* ScCuS2 [P3m1]: B3LYP calculated lowest direct bandgap 2.834 eV [experiment: smallest direct gap 2.3 eV (optical absorption)]
* stishovite (SiO2) [P42/mnm], -2.4% uniaxial strain along [110]: HSE06@PBE calculated lowest direct bandgap 7.721 eV [experiment: unstrained SiO2 (P42/mnm): optical gap 8.75 eV (single crystal, 290 K, optical absorption threshold)]
* MgSiO$_{3}$ [R$\bar{3}$c]: HSE06@PBE calculated lowest direct bandgap 5.623 eV [experiment: MgSiO3 (enstatite, Pbca): band gap 8.8 eV (300 K, normal-incidence specular reflectance)]
* MgZnO2 [P4/mmm], +4.5% shear strain between [001] and [100]: GW (G₀W₀@PBE) calculated lowest direct bandgap 4.258 eV [experiment: MgZnO2 (alloy, P63mc): band gap 4.5 eV (film)]
* C [Fd$\bar{3}$m], 12 GPa: GW (G₀W₀@PBE) calculated lowest direct bandgap 7.525 eV [experiment: C (diamond, Fd-3m) at ambient pressure: smallest direct gap 7.02 eV (single crystal, 295 K, type IIb, optical)]
* rock-salt NaBr [Fm-3m]: SCAN calculated lowest direct bandgap 4.994 eV [experiment: band gap 7.1 eV]
* rocksaline MoMgN$_{2}$, biaxially strained by +1% in the (0001) plane: HSE06@PBE calculated lowest direct bandgap 2.256 eV
* rutile SnO$_{2}$ [P4$_{2}$/mnm]: GW (G₀W₀@PBE) calculated lowest direct bandgap 2.288 eV [experiment: band gap 3.6 eV (tetragonal)]
* SiGe [Pmma]: LDA calculated lowest direct bandgap 0.489 eV
* smithsonite (ZnCO3) [R-3c]: PBE0@PBE calculated lowest direct bandgap 7.717 eV
* cubic BAs [F$\bar{4}$3m], biaxially strained by -2.4% in the (111) plane: GW (G₀W₀@PBEsol) calculated lowest direct bandgap 3.660 eV [experiment: unstrained BAs (F-43m): smallest direct gap 4.12 eV (298 K, ellipsometry)]
* macedonite (TiPbO$_{3}$), biaxially strained by -3% in the (001) plane: HSE06 calculated lowest direct bandgap 3.796 eV